With HSEsol, we obtain for wurtzite BN (biaxial ε_∥ = +3%, (0001) plane) a computed smallest direct gap of 9.281 eV. In experiments on BN (hexagonal (layered), P63/mmc), the smallest direct gap is 6.42 eV (film, 300 K, photocurrent excitation spectroscopy).
Calculations on CdTe (space group Fm-3m) (on the lattice of MnTe) with DFT-PBEsol yield a mean distance to the nearest neighbour of 2.801 Å and a mean distance from the Cd site to its 6 nearest neighbours of 2.801 Å.